At the r2SCAN+D3(BJ) level, C6H8I4Hg2N2 (P-1, triclinic) (2 GPa) shows a lattice parameter a of 4.241 Å, a unit-cell edge length b of 7.901 Å, a cell length c of 10.67 Å, a ρ_calc of 4.932 g cm⁻³, a mean nearest-neighbour (NN) spacing of 1.562 Å and a min. C–1NN distance of 1.084 Å.

According to r²SCAN, YScAu2Si2 (P3m1) (at 4 GPa) has a lattice parameter a of 4.253 Å, a cell length c of 7.048 Å, a ρ_calc of 8.783 g cm⁻³, a mean nearest-neighbour (NN) spacing of 2.627 Å, a min. Y–1NN distance of 2.913 Å and a longest Y–neighbour distance in the first coordination sphere of 3.533 Å.

At the r²SCAN level, BeCu2SiSe4 (Fmm2) shows a lattice parameter a of 7.511 Å, a unit-cell edge length b of 7.514 Å, a cell length c of 11.18 Å, a ρ_calc of 5.052 g cm⁻³ and a mean nearest-neighbour (NN) spacing of 2.312 Å.

At the HSE level, Mg2InSbO6 (R3, rhombohedral) shows a lattice parameter a of 5.242 Å, a cell length c of 14.10 Å, a ρ_calc of 5.661 g cm⁻³, a mean nearest-neighbour (NN) spacing of 2.012 Å, a min. In–1NN distance of 2.101 Å and a longest In–neighbour distance in the first coordination sphere of 2.262 Å. Experiment gives Mg2InSbO6 (rhombohedral Mg3TeO6 type, R-3) a density of 5.43 g/cm³ (X-ray density).

According to r²SCAN, LaAg3Sb2 (P-3m1, trigonal) has a lattice parameter a of 4.684 Å, a cell length c of 7.547 Å, a ρ_calc of 8.176 g cm⁻³, a mean nearest-neighbour (NN) spacing of 2.918 Å, a min. La–1NN distance of 3.262 Å and a longest La–neighbour distance in the first coordination sphere of 3.262 Å.

According to r²SCAN, LaPtAlO6 (P312, trigonal) has a lattice parameter a of 5.075 Å, a cell length c of 5.214 Å, a ρ_calc of 6.525 g cm⁻³, a mean nearest-neighbour (NN) spacing of 1.962 Å, a min. La–1NN distance of 2.431 Å and a longest La–neighbour distance in the first coordination sphere of 2.431 Å.

At the GGA-PBEsol level, CeIrCoSi2 (I-4m2, tetragonal) shows a lattice parameter a of 3.962 Å, a cell length c of 9.971 Å, a ρ_calc of 9.496 g cm⁻³ and a mean nearest-neighbour (NN) spacing of 2.490 Å.

At the r²SCAN level, LaCuO3 (Pm-3m, cubic) shows a lattice parameter a of 3.843 Å, a ρ_calc of 7.329 g cm⁻³ and a mean nearest-neighbour (NN) spacing of 2.081 Å.

At the r²SCAN level, CuGe2Bi3 (Cc, monoclinic) (1 GPa) shows a lattice parameter a of 7.613 Å, a unit-cell edge length b of 13.24 Å, a cell length c of 7.630 Å, a ρ_calc of 7.656 g cm⁻³, a mean nearest-neighbour (NN) spacing of 2.632 Å and an average distance from the Bi site to its 4 nearest neighbors of 2.703 Å.

According to HSE, Ga5As2Sb3 (I-4m2) (+0.8% uniaxial strain along [110]) has a lattice parameter a of 4.228 Å, a cell length c of 29.63 Å, a ρ_calc of 5.415 g cm⁻³, a mean nearest-neighbour (NN) spacing of 2.571 Å, a min. Ga–1NN distance of 2.511 Å and a longest Ga–neighbour distance in the first coordination sphere of 2.631 Å.

At the r2SCAN+rVV10 level, MoSn2S2Se4 (P3m1, trigonal) (6 GPa) shows a lattice parameter a of 3.568 Å, a cell length c of 16.91 Å, a ρ_calc of 6.353 g cm⁻³, a mean nearest-neighbour (NN) spacing of 2.567 Å, a min. Sn–1NN distance of 2.539 Å and a longest Sn–neighbour distance in the first coordination sphere of 2.630 Å.

At the r²SCAN level, TiRuNi3Al3 (Amm2, orthorhombic) (uniaxial strain ε = -0.8% along [100]) shows a lattice parameter a of 4.119 Å, a unit-cell edge length b of 8.417 Å, a cell length c of 5.776 Å, a ρ_calc of 6.732 g cm⁻³, a mean nearest-neighbour (NN) spacing of 2.504 Å and a min. Ti–1NN distance of 2.517 Å.

At the HSE level, InB3N4 (Amm2, orthorhombic) (ε_biax = +1.5% in the (010) plane) shows a lattice parameter a of 2.680 Å, a unit-cell edge length b of 6.972 Å, a cell length c of 8.441 Å, a ρ_calc of 4.281 g cm⁻³, a mean nearest-neighbour (NN) spacing of 1.539 Å and a min. N–1NN distance of 1.340 Å.

According to GGA-PBEsol, Mo6Co7 (R-3m) (at 3 GPa) has a lattice parameter a of 4.672 Å, a cell length c of 25.05 Å, a ρ_calc of 10.40 g cm⁻³, a mean nearest-neighbour (NN) spacing of 2.437 Å, a min. Co–1NN distance of 2.331 Å and a longest Co–neighbour distance in the first coordination sphere of 2.818 Å. Measurements on Mo6Co7 (μ hR13, R-3m) at ambient pressure find a = 4.77 Å.

At the GGA-PBEsol level, neodymium cuprate (Nd2CuO4) (I4/mmm, tetragonal) (4.5 GPa) shows a lattice parameter a of 3.868 Å, a cell length c of 11.59 Å, a ρ_calc of 7.972 g cm⁻³, a mean nearest-neighbour (NN) spacing of 2.133 Å, a min. O–1NN distance of 1.934 Å and a longest O–neighbour distance in the first coordination sphere of 2.282 Å. In experiments on Nd2CuO4 (Nd2CuO4 type, I4/mmm) at ambient pressure, a = 3.945, c = 12.171 Å (X-ray diffraction). In experiments on Nd2CuO4 (tetragonal, I4/mmm) at ambient pressure, the density is 7.3 g/cm³.

According to rVV10, C26H12S8 (P-1, triclinic) (1 GPa) has a lattice parameter a of 5.890 Å, a unit-cell edge length b of 13.13 Å, a cell length c of 15.00 Å, a ρ_calc of 1.770 g cm⁻³, a mean nearest-neighbour (NN) spacing of 1.293 Å and a min. S–1NN distance of 1.718 Å. Experimentally, C26H12S8 (P-1) has a = 6.033, b = 13.627, c = 15.26 Å (single crystal, 113 K, single-crystal X-ray diffraction, on the paper's own axes).